Simulation summary

| compound | symmetry | case | functional | remark | result | experiment |
|---|---|---|---|---|---|---|
| (11-20) ordered Zr0.5Ti0.5Ge surface | P-6m2 | 5.9-Å-thick slab | GGA-PBEsol | - | density of states within about 0.2 eV of the Fermi energy 0.706 states/eV per atom | - |
| TaMoN2 | P-3m1 | - | GGA-PBEsol | - | lowest zone-center optical phonon frequency (negative if imaginary) 172.4 1/cm | - |
| C15 Fe2Sc | - | substitutional Y impurity at the Sc site, 1/8 substitution | GGA-PBE | - | substitution energy E_sub 0.73 eV | - |
| (010) IrNbGe surface | Pnma | 3.9-Å-thick slab | PET-OMat-S (machine-learned potential) | - | surface energy 1.75 J m⁻² | - |
| NaSbO2 | C2/c | (001) surface, 8.7 Å film | LDA | - | conduction band minimum below the vacuum level 3.19 eV | - |
| Y3C2I | P-3m1 | neutral C vacancy, 24-atom cell, from the pure elements | PET-OMat-S (machine-learned potential) | - | formation enthalpy 1.33 eV | - |
| ordered K0.2Na0.8Cl | C2/m | substitutional Li impurity at the Na site (site 1 of 2), 1/12 substitution | PBE+D3 | doubtful: it includes the strain energy of another functional's geometry | substitution energy E_sub 0.20 eV | - |
| rock-salt PbTe | Fm-3m | (001) surface, 16.1 Å film | GGA-PBEsol | - | avg. NN distance rNN 3.109 angstrom; film thickness measured between the outermost atomic centers 12.86 angstrom; shortest interatomic distance d_min 3.044 angstrom | - |
| (11-20) wurtzite GaP surface | P6_3mc | 7.8-Å-thick slab | HSE06@PBE | - | calculated energy band gap 2.44 eV | GaP (P63mc): band gap 2.19 eV (nanostructure, film, 10 K, photoluminescence excitation) |
| L11 NiCu | R-3m | - | r²SCAN | doubtful | density of states within about 0.2 eV of the Fermi energy 0.759 states/eV per atom; degree of spin polarisation around EF -45.94 %; highest spin magnetic moment among all atomic sites 0.344 μB | - |
| 3C-SiC | F-43m | - | Tersoff (force field) | - | arithmetic mean of the Voigt and Reuss shear moduli 181.4 GPa; E_Hill 428.6 GPa; ΔH_mix from the Fd-3m end members C and Si -338.4 meV per atom; ν (Hill average) 0.181; longitudinal sound velocity vl (polycrystalline) 12.04 km s⁻¹; shear sound speed (polycrystalline) 7.511 km s⁻¹ | shear modulus 192 GPa (zinc blende (3C, beta), quoted earlier experiment), Young's modulus 450 GPa (polycrystal, CVD, average of commercial grades), Poisson's ratio 0.16 (β, cubic, polycrystal, chemical vapor deposited), longitudinal speed of sound 11.2 km/s (cubic); SiC (phase not stated): transverse speed of sound 7.27 km/s |
| LaNdTe6 | Amm2 | free-standing 2D crystal, N = 2 layers | PBE+D3(BJ) | - | net magnetization 0.37 Bohr magnetons per atom | - |